We ran HISS on Sb on the Sn site (Sb(Sn)) (next to 4 S and 2 Se) in HfS₂Se₂Sn (space group No. 12) (1 out of 4) and found that its computed widest band gap in the vicinity of the Fermi level is 0.311 eV and its computed E_gap (HOMO-LUMO) is 0.000 eV.
When Si on the O site (Si(O)) (site 3 of 3) in ε-molybdenum trioxide (1 out of 24) is calculated with rVV10 (remark: doubtful), the computed widest band gap in the vicinity of the Fermi level is 0.589 eV. In the lab, undoped MoO3 (orthorhombic alpha-MoO3, Pnma) shows a band gap of 3.2 eV.
We ran HISS on Cl on the O site (Cl(O)) (site 2 of 6) in B₃Ca₄LaO₁₀ (space group No. 8) (1 out of 20) and found that its computed widest band gap in the vicinity of the Fermi level is 3.047 eV, its computed E_gap (HOMO-LUMO) is 3.003 eV, its net spin magnetic moment per cell is 1 Bohr magnetons and its largest on-site spin moment is 0.122 Bohr magnetons.
We ran DFT-PBEsol on Ag₃K₃Sb₂ (space group No. 166) and found that its computed widest band gap in the vicinity of the Fermi level is 1.087 eV and its computed E_gap (HOMO-LUMO) is 1.087 eV.
We ran DFT-HSE06 on the neutral F vacancy (V(F)) (next to 1 Al) in weberite (AlF₇MgNa₂) (calculated in a cell of 44 atoms) and found that its computed widest band gap in the vicinity of the Fermi level is 6.473 eV, its computed E_gap (HOMO-LUMO) is 1.578 eV, its net spin magnetic moment per cell is 1 Bohr magnetons and its largest on-site spin moment is 0.046 Bohr magnetons.
When F₇K₂Mn₂Rb (space group No. 139) is calculated with HISS (remark: not the ground state), the computed widest band gap in the vicinity of the Fermi level is 5.034 eV, the computed E_gap (HOMO-LUMO) is 5.034 eV and the largest on-site spin moment is 4.455 Bohr magnetons.
When a neutral K interstitial (Kᵢ) in AgF₆KRu (space group No. 149) (calculated in a cell of 27 atoms) is calculated with LC-ωPBE (remark: doubtful), the computed widest band gap in the vicinity of the Fermi level is 3.603 eV.
When the neutral S vacancy (V(S)) (next to 1 Cu, 1 Ge and 2 Ir) in CuGeIrS₄ (space group No. 74) (calculated in a cell of 28 atoms) is calculated with DFT-HSE06, the computed widest band gap in the vicinity of the Fermi level is 1.062 eV and the computed E_gap (HOMO-LUMO) is 1.062 eV.
When Na10Pd5S9O (space group P1) (middle pair) is calculated with HSE12, the computed widest band gap in the vicinity of the Fermi level is 2.505 eV and the computed E_gap (HOMO-LUMO) is 2.505 eV.
We ran DFT-HSE06 on Se on the N site (Se(N)) in zinc cyanamide (ZnCN₂) (space group No. 5) (1 out of 16) and found that its computed widest band gap in the vicinity of the Fermi level is 2.103 eV, its computed E_gap (HOMO-LUMO) is 2.103 eV, its net spin magnetic moment per cell is 1 Bohr magnetons and its largest on-site spin moment is 0.160 Bohr magnetons. Experimentally, undoped ZnCN2 (I-42d) has a band gap of 4.32 eV (indirect gap).
When Rb2KVOF5 (space group I4mm) is calculated with DD-RSH-CAM (remark: doubtful), the computed widest band gap in the vicinity of the Fermi level is 9.287 eV.
When CsFH (space group No. 12) is calculated with SOGGA, the computed widest band gap in the vicinity of the Fermi level is 5.632 eV and the computed E_gap (HOMO-LUMO) is 5.632 eV.
When Ga on the Ge site (Ga(Ge)) in Ag₂BaGeSe₄ (space group No. 23) (1 out of 4) is calculated with DFT-HSE06, the computed widest band gap in the vicinity of the Fermi level is 0.929 eV and the computed E_gap (HOMO-LUMO) is 0.000 eV. Experimentally, undoped Ag2BaGeSe4 (I222) has a band gap of 1.57 eV (298 K, diffuse reflectance).
We ran DD-r2SCANH on Ca2Al2O5 (space group Ima2) and found that its computed widest band gap in the vicinity of the Fermi level is 6.967 eV and its computed E_gap (HOMO-LUMO) is 6.967 eV.
We ran TASK on Al₆P₅Sb (space group No. 5) and found that its computed widest band gap in the vicinity of the Fermi level is 1.914 eV and its computed E_gap (HOMO-LUMO) is 1.914 eV.
When Cu on the Pd site (Cu(Pd)) (site 2 of 2) in palladium pyrophosphate (Pd₂P₂O₇) (space group No. 15) (1 out of 8) is calculated with HISS, the computed widest band gap in the vicinity of the Fermi level is 4.139 eV, the computed E_gap (HOMO-LUMO) is 4.139 eV, the net spin magnetic moment per cell is 1 Bohr magnetons and the largest on-site spin moment is 0.830 Bohr magnetons.